Al3NP2 (P-4m2), -1.5% uniaxial strain along [001] / PET-MAD-S 1.6 (machine-learned potential) / strain energy: 1.314 meV/atom / σ (uniaxial, tension positive): -1.625 GPa
orthorhombic RuB2, +1% biaxial strain in the (100) plane / DFT-PBEsol / atomic volume: 9.0 Å³ per atom [expt.: unstrained RuB2 (Pmmn): volume = 8.97 Å³/atom (diffraction)]
hexagonal ReO3 (#182) / DFT-PBEsol / intrinsic resistivity at 300 K: 14.6 micro-ohm cm [expt.: ReO3 (Pm-3m): resistivity = 10 μΩ cm (300 K)]
LiAg2Al3Te6 (P31m) / vdW-DF3-opt1 / formation enthalpy: -0.34 eV per atom
monoclinic InSc2N (#12) / WC / theoretical E_gap: 0.00 eV
tetragonal RhIrMo2 (#139) / MACE-MPA-0 (machine-learned potential) / atomic volume: 14.9 Å³ per atom
triclinic ordered Ba2SnSe0.5S3.5 (#1) / HISS / theoretical E_gap: 3.76 eV
monoclinic AuKRbAs (#11) / r2SCAN+D3(BJ)-ATM / atomic volume: 30.3 Å³ per atom
tetragonal TaP (#109), -3.6% uniaxial strain along [001], other dimensions held / DFT-PBEsol / strain energy: 20.77 meV/atom / σ (uniaxial, tension positive): -12.38 GPa
PtAuAg2 (P-6m2) / SOGGA / ρ0 × λ (∥ c): 14.16 10⁻¹⁶ Ω m²
cubic RuNb3 (#223) / mBEEF / average DOS within approximately ±0.2 eV of the Fermi level: 0.675 states/eV per atom
trigonal Nb2TaZrN4 (#156) / DFT-r2SCAN / unit-cell parameter a: 3.008 Å / c-axis length: 11.16 Å / D_calc: 9.756 g/cm3 / average nearest-neighbour interatomic distance: 2.208 Å
tetragonal SnZn4Se5 (#139) / DFT-HSE06 / formation enthalpy: -0.47 eV per atom
VPtSSe3 (Pm) / OFR2 (remark: doubtful: it includes the strain energy of another functional's geometry) / formation enthalpy: -0.60 eV per atom
orthorhombic Mn3FeB2 (#42), +2% biaxial strain in the (001) plane / DFT-r2SCAN / unit-cell parameter a: 4.108 Å / unit cell dimension b: 7.141 Å / c-axis length: 7.055 Å / D_calc: 7.775 g/cm3 / average nearest-neighbour interatomic distance: 2.117 Å / minimum distance from Mn to its nearest neighbors: 2.143 Å
monoclinic ZnCaBaCs2Se4 (#8) / AM05 (remark: doubtful: it includes the strain energy of another functional's geometry) / formation enthalpy: -1.38 eV per atom